{"compound": "trigonal Hg₂PCl", "space_group": "#156", "method": "PBEsol", "lowest zone-center optical phonon frequency (negative if imaginary) [cm-1]": 15.27}
{"compound": "monoclinic Au₂CuInSn₄", "space_group": "#10", "system": "under uniaxial strain of +0.75% in the [100] direction", "method": "PBEsol", "volume per atom [Å3/atom]": 23.0}
{"compound": "KNaPt4Se3S3", "space_group": "Cm", "system": "+0.8% biaxial strain in the (001) plane", "method": "PBE", "longest Na–neighbour distance in the first coordination sphere [Å]": 3.149, "lattice strain Δd/d0 of the (001) planes [%]": -0.834}
{"compound": "KMnZrF7", "space_group": "Cmcm", "method": "PBE+U", "volume per atom [Å3/atom]": 15.5}
{"compound": "orthorhombic Ti₂TaMo₃", "space_group": "#65", "system": "biaxially strained by -2% in the (001) plane", "method": "PBEsol", "electronic density of states near the Fermi level (within about 0.2 eV) [states/eV per atom]": 1.162, "E_strain [meV atom⁻¹]": 12.14, "avg. in-plane stress (+ = tension) [GPa]": -5.630}
{"compound": "Ag2MgHgAs2S6", "space_group": "P1", "system": "-1.5% uniaxial strain along [100]", "method": "r2SCAN", "average electron effective mass [mₑ]": 0.54}
{"compound": "trigonal MnFeTe₂", "space_group": "#164", "method": "PBE", "net spin moment [μB per atom]": 1.25}
{"compound": "BiCoO2S", "space_group": "Pmm2", "system": "at 1.5 GPa", "method": "rev-vdW-DF2", "net spin moment [μB per atom]": 0.00}
{"compound": "orthorhombic In₅AlN₆", "space_group": "#25", "method": "GFN1-xTB (tight binding)", "remark": "without LO-TO splitting", "highest-frequency Γ mode without LO–TO splitting [cm-1]": 479}
{"compound": "Al3AsSb2", "space_group": "P3m1", "system": "+3% uniaxial strain along [11-20]", "method": "PBE", "volume per atom [Å3/atom]": 28.4}
{"compound": "orthorhombic Sb₃N₅", "space_group": "#44", "method": "PET-OMat-S (machine-learned potential)", "volume per atom [Å3/atom]": 14.0}
{"compound": "tetragonal TiWAl₆", "space_group": "#123", "system": "biaxially strained by -0.8% in the (001) plane", "method": "PET-OMAD-S (machine-learned potential)", "lowest zone-center optical phonon frequency (negative if imaginary) [cm-1]": 125.9}
{"compound": "trigonal ZrTiTaN₃", "space_group": "#164", "system": "P3̄m1 atomic arrangement with 0% mixed pairs", "method": "PBEsol", "formation energy per atom [eV/atom]": -1.65}
{"compound": "hexagonal TaW₂N₃", "space_group": "#187", "system": "biaxially strained by +2% in the (0001) plane", "method": "PBEsol", "electronic density of states near the Fermi level (within about 0.2 eV) [states/eV per atom]": 0.430}
{"compound": "monoclinic SiGe₅N₈", "space_group": "#6", "system": "under uniaxial strain of +1.5% in the [001] direction", "method": "HSE06@PBE", "calculated min. direct gap [eV]": 3.941}
{"compound": "orthorhombic RuVO₄", "space_group": "#65", "method": "PBEsol", "volume per atom [Å3/atom]": 9.9}
{"compound": "21R-SiC", "measured": "SiC (3C, F-43m): formation enthalpy = -62.7 kJ/mol, or -0.325 eV/atom (298 K)", "method": "LAK", "remark": "doubtful: it includes the strain energy of another functional's geometry", "formation energy per atom [eV/atom]": -0.30}
{"compound": "brookite TiO₂", "measured": "band gap = 3.2 eV (brookite, approximate)", "method": "PBEsol", "calculated min. direct gap [eV]": 2.296}
{"compound": "trigonal GeSi₃", "space_group": "#156", "system": "same cell size and shape as SnSi₃", "method": "r2SCAN", "lowest zone-center optical phonon frequency (negative if imaginary) [cm-1]": 74.27}
{"compound": "tetragonal Hg₂SSe", "space_group": "#115", "system": "biaxially strained by -0.5% in the (001) plane", "method": "Stillinger-Weber (force field)", "remark": "without LO-TO splitting", "highest-frequency Γ mode without LO–TO splitting [cm-1]": 339}
{"compound": "Ti2CrN3", "space_group": "C2/m", "system": "+4.5% shear strain between [010] and [001]", "method": "r2SCAN", "electronic density of states near the Fermi level (within about 0.4 eV) [states/eV per atom]": 0.410, "spin polarization near the Fermi level [%]": -6.38, "highest spin moment of any atom [μ_B]": 2.024}
{"compound": "wurtzite AlSb", "space_group": "#186", "measured": "AlSb (F-43m): formation enthalpy = -50.4 kJ/mol", "method": "RPBE", "formation energy per atom [eV/atom]": -0.21}
{"compound": "rock-salt InN", "measured": "bulk modulus = 163 GPa (rock-salt, high-pressure phase, zero-pressure value, energy-dispersive XRD)", "method": "PBE", "K0 [GPa]": 160}
{"compound": "orthorhombic Mg₃PbF₈", "space_group": "#65", "method": "PBE", "formation energy per atom [eV/atom]": -3.04}
{"compound": "Hf2GeO6", "space_group": "Immm", "method": "PET-OMAD-S (machine-learned potential)", "volume per atom [Å3/atom]": 10.1}
{"compound": "orthorhombic TiPtSi₂", "space_group": "#31", "system": "biaxially strained by +1% in the (001) plane", "method": "PBE", "unit cell dimension a [Å]": 3.603, "b-axis lattice constant [Å]": 5.574, "c lattice constant [Å]": 6.256, "density [g/cc]": 7.907, "mean nearest-neighbour distance [Å]": 2.530, "shortest Si–X distance (X in the first shell) [Å]": 2.509}
{"compound": "MgLaLuGe2", "space_group": "Cmmm", "method": "PBEsol", "electronic density of states near the Fermi level (within about 0.2 eV) [states/eV per atom]": 0.306}
{"compound": "IrNi3Ge2Si2", "space_group": "Pm", "method": "r2SCAN", "electronic density of states near the Fermi level (within about 0.2 eV) [states/eV per atom]": 0.264}
{"compound": "rock-salt MgS", "space_group": "Fm-3m", "system": "+1.5% biaxial strain in the (111) plane", "method": "PBE", "hole effective mass (harmonic mean over directions) [mₑ]": 0.494}
{"compound": "monoclinic Al₂GaP₃", "space_group": "#9", "method": "HSE06@PBE", "calculated min. direct gap [eV]": 2.657}
{"compound": "rhombohedral Li₂IrOsO₆", "space_group": "#148", "system": "biaxially strained by -3% in the (0001) plane", "method": "PBE", "lattice strain Δd/d0 of the (0001) planes [%]": 3.190}
{"compound": "orthorhombic Pb₂SnTiO₆", "space_group": "#38", "system": "+1% biaxial strain in (001), no Poisson relaxation", "method": "PBE", "calculated E_gap [eV]": 2.18}